First-principles data

Formula  Space group  System  Theory  Remark  Result
Al2In2Sc6Y2Ba2O3  I4/mmm, no. 139  -  r²SCAN  -  formation energy -1.4 eV per atom
Hf3La2O9  C2/c, no. 15  -  r²SCAN  -  formation energy -3.8 eV per atom
CaZr(PO4)2  I-4m2  -  a hybrid's calculation of manganese's light (HSE06 ΔSCF on r2SCAN+U's structure, scaled to measurement)  -  energy of Mn²⁺'s emission 2.45 eV
ZrSe2  P63/mmc  (10-11) surface  r²SCAN  may be polar  surface energy 0.6 J/m²